Calculated properties

r²SCAN+rVV10 predicts that monoclinic NiC2N2SeS (Cm, monoclinic) (+3% strain along [010], no Poisson relaxation) (remark: without LO-TO splitting) has a highest phonon wavenumber at q = 0 (without LO–TO splitting) of 2193 cm⁻¹.
HSE06 predicts that monoclinic RbKSb2S4 (C2, monoclinic) (-0.8% biaxial strain parallel to (001)) (remark: without LO-TO splitting) has a highest phonon wavenumber at q = 0 (without LO–TO splitting) of 350 cm⁻¹.
r²SCAN+D3(BJ) predicts that trigonal InGa3Te2S2 (P3m1, trigonal) (under +1.12% shear between [1-100] and [11-20]) (remark: without LO-TO splitting) has a highest phonon wavenumber at q = 0 (without LO–TO splitting) of 303 cm⁻¹.
MEAM (force field) predicts that PdAl2 (Fm-3m) (+3.6% biaxial strain in the (001) plane, other dimensions held) (remark: without LO-TO splitting) has a highest phonon wavenumber at q = 0 (without LO–TO splitting) of 306 cm⁻¹.
PBEsol predicts that hexagonal MgPd2Ga (P63/mmc, hexagonal) (remark: without LO-TO splitting) has a highest phonon wavenumber at q = 0 (without LO–TO splitting) of 265 cm⁻¹.
SevenNet-0 (machine-learned potential) gives rhombohedral Ti3S (R-3c, rhombohedral) (remark: doubtful: it relaxed to a cell whose proportions differ from the given one's by over 8%; without LO-TO splitting) a highest phonon wavenumber at q = 0 (without LO–TO splitting) of 387 cm⁻¹.
PBEsol gives NiAu2Zn (P4/mmm) (remark: without LO-TO splitting) a highest phonon wavenumber at q = 0 (without LO–TO splitting) of 206 cm⁻¹.
r²SCAN+rVV10 predicts that monoclinic ordered GeS1.5Se0.5 (Pm, monoclinic) (remark: without LO-TO splitting) has a highest phonon wavenumber at q = 0 (without LO–TO splitting) of 380 cm⁻¹.
HSE06 predicts that HfAu2 (I4/mmm) (on the lattice of TiAu2) (remark: without LO-TO splitting) has a highest phonon wavenumber at q = 0 (without LO–TO splitting) of 173 cm⁻¹.
LDA predicts that rhombohedral KAgF6 (R-3m, rhombohedral) (external pressure of 3 GPa) (remark: without LO-TO splitting) has a highest phonon wavenumber at q = 0 (without LO–TO splitting) of 652 cm⁻¹.
r2SCAN gives B20 nickel monosilicide (P213, cubic) (-1% biaxial strain parallel to (001)) (remark: without LO-TO splitting) a highest phonon wavenumber at q = 0 (without LO–TO splitting) of 395 cm⁻¹. In the lab, NiSi (Pnma) shows a highest zone-centre phonon of 398 cm⁻¹ (film, Raman scattering at room temperature).
r2SCAN predicts that WMoIrCo (Pmmm) (on the lattice of WMoIrPt) (remark: without LO-TO splitting) has a highest phonon wavenumber at q = 0 (without LO–TO splitting) of 197 cm⁻¹.
PBEsol gives monoclinic strontium tellurate (P2/c, monoclinic) (remark: without LO-TO splitting) a highest phonon wavenumber at q = 0 (without LO–TO splitting) of 767 cm⁻¹.
HSE06 gives SrGe3Si (I4mm) (remark: without LO-TO splitting) a highest phonon wavenumber at q = 0 (without LO–TO splitting) of 311 cm⁻¹.
r2SCAN predicts that orthorhombic Sn7C (Pmm2, orthorhombic) (under uniaxial strain of +0.75% in the [001] direction) (remark: without LO-TO splitting) has a highest phonon wavenumber at q = 0 (without LO–TO splitting) of 495 cm⁻¹.
r2SCAN gives trigonal Au2Se (P-3m1, trigonal) (remark: without LO-TO splitting) a highest phonon wavenumber at q = 0 (without LO–TO splitting) of 140 cm⁻¹.
PBE0 gives monoclinic K2TiCl2I4 (C2/m, monoclinic) (remark: without LO-TO splitting) a highest phonon wavenumber at q = 0 (without LO–TO splitting) of 364 cm⁻¹.
HSE06 gives D022 tantalum trialuminide (-1% biaxial strain parallel to (100)) (remark: without LO-TO splitting) a highest phonon wavenumber at q = 0 (without LO–TO splitting) of 370 cm⁻¹.
r2SCAN predicts that C15 NbCr2 (+1.5% biaxial strain parallel to (001)) (remark: without LO-TO splitting) has a highest phonon wavenumber at q = 0 (without LO–TO splitting) of 402 cm⁻¹.
PET-OMat-S (machine-learned potential) gives rhombohedral B5P3AsSb (R3m, rhombohedral) (under +3.6% shear between [1-100] and [0001]) (remark: without LO-TO splitting) a highest phonon wavenumber at q = 0 (without LO–TO splitting) of 778 cm⁻¹.
PET-OMAD-S (machine-learned potential) predicts that trigonal MgZn5S3Te3 (P3m1, trigonal) (remark: without LO-TO splitting) has a highest phonon wavenumber at q = 0 (without LO–TO splitting) of 375 cm⁻¹.
PET-OMAD-S+D3(BJ) (machine-learned potential) predicts that Mg2Al2Se3Te2 (P-3m1) (remark: without LO-TO splitting) has a highest phonon wavenumber at q = 0 (without LO–TO splitting) of 468 cm⁻¹.
PBEsol gives ScCuSi (P63/mmc) (remark: without LO-TO splitting) a highest phonon wavenumber at q = 0 (without LO–TO splitting) of 365 cm⁻¹.
PBEsol predicts that L12 Pt3Ag (remark: without LO-TO splitting) has a highest phonon wavenumber at q = 0 (without LO–TO splitting) of 205 cm⁻¹.
HSE06 gives orthorhombic BaLuAgSe3 (Cmcm, orthorhombic) (remark: without LO-TO splitting) a highest phonon wavenumber at q = 0 (without LO–TO splitting) of 181 cm⁻¹.
MACE-MPA-0 (machine-learned potential) predicts that Ti2Ag (I4/mmm) (+2% uniaxial strain along [100]) (remark: without LO-TO splitting) has a highest phonon wavenumber at q = 0 (without LO–TO splitting) of 283 cm⁻¹.
r2SCAN gives CdHgSeTe (R3m) (+1% biaxial strain in the (0001) plane) (remark: without LO-TO splitting) a highest phonon wavenumber at q = 0 (without LO–TO splitting) of 167 cm⁻¹.
r2SCAN predicts that Mg2STe (I-42d) (at 3 GPa) (remark: without LO-TO splitting) has a highest phonon wavenumber at q = 0 (without LO–TO splitting) of 369 cm⁻¹.
MACE-MPA-0 (machine-learned potential) gives hexagonal Zr2Cd (P63/mmc, hexagonal) (remark: without LO-TO splitting) a highest phonon wavenumber at q = 0 (without LO–TO splitting) of 171 cm⁻¹.
PBEsol predicts that cubic Sc6Al2CN (Fm-3m, cubic) (remark: without LO-TO splitting) has a highest phonon wavenumber at q = 0 (without LO–TO splitting) of 543 cm⁻¹.
PBEsol predicts that tetragonal Tl2CdZnF6 (P4/mmm, tetragonal) (-1.2% biaxial strain parallel to (001)) (remark: without LO-TO splitting) has a highest phonon wavenumber at q = 0 (without LO–TO splitting) of 519 cm⁻¹.
LDA gives stannite-type copper zinc tin sulfide (remark: without LO-TO splitting) a highest phonon wavenumber at q = 0 (without LO–TO splitting) of 351 cm⁻¹. In experiments on Cu2ZnSnS4 (I-4), the highest zone-centre phonon is 352 cm⁻¹ (single crystal, polarised Raman scattering).